Computed values

compound  space group  case  theory  result  expt.
orthorhombic SrTiO3  Cmcm  -  r2SCAN+rVV10  atomic volume 12.2 A^3/atom  SrTiO3 (Pm-3m): volume = 11.91 Å³/atom (diffraction)
orthorhombic BiCd2O2(PO4)  Pnma  -  r2SCAN  formation energy -1.79 eV per atom  -
ZnAu2I4  I41/a  -  the study of doping limits (r2SCAN+rVV10, against HSE06's band edges)  p-type pinning energy relative to the VBM -0.76 eV; CBM energy minus n-type Fermi-level pinning energy 1.84 eV  -
trigonal BiMnSbO6  P312  -  r2SCAN+U  magnetic moment per atom 0.00 μ_B/atom  -
hexagonal PbTaS2  P-6m2  -  PBE  magnetic moment per atom 0.00 μ_B/atom  -
Si: silicon with 2 C and 1 Ni added, and 1 Si removed, structure ec44d9  -  -  Ours   (PBEsol)  energy change from the start 0.41 eV  -
monoclinic OsGe2  C2/m  -  r2SCAN+rVV10  atomic volume 15.6 A^3/atom  -
hexagonal SrBeSi  P63/mmc  -  r2SCAN  atomic volume 21.6 A^3/atom  -
orthorhombic Ti5Nb5Ge6  Amm2  -  r2SCAN  magnetic moment per atom 0.00 μ_B/atom  -
Pd4S  P-421c  (100) surface  learned potential, on a structure that it relaxed and DFT didn't  MLIP adsorption energy E_ads of O at the MLIP-relaxed geometry 1.08 eV; ΔE_ads of OOH (ML potential for both geometry optimisation and energy) 3.30 eV; ΔE_ads(O) − ΔE_ads(OOH) (MLIP energies, MLIP-relaxed geometry) -2.22 eV  -
orthorhombic TiMo2Si6  C222  -  r2SCAN  atomic volume 13.5 A^3/atom  -
Si, doped with 10^18 cm⁻³ Al, grown at 1200 °C  -  -  VASP (PBEsol with hybrid band edges)  log₁₀ of the valence-band hole concentration in cm⁻³ 17.93; thermal ionisation energy of the acceptor 0.0327 eV; supersaturation Δμ -0.581 eV  -
tetragonal BaAg2GeS4  I-42m  -  r2SCAN+rVV10  formation energy -0.93 eV per atom  -
orthorhombic Li2NH  Cmcm  ion: Li, by: vacancy, directions: 3  r2SCAN+rVV10 (on a learned potential's structures, which DFT didn't relax again where its forces were small, with any size correction from that potential's own relaxations)  3D Li vacancy migration barrier 0.50 eV  -
monoclinic CoTaTe2  P21/c  -  r2SCAN+rVV10  computed energy band gap 0.00 eV  -
tetragonal Ni3Si  I4/mmm  -  r2SCAN  magnetic moment per atom 0.00 μ_B/atom  -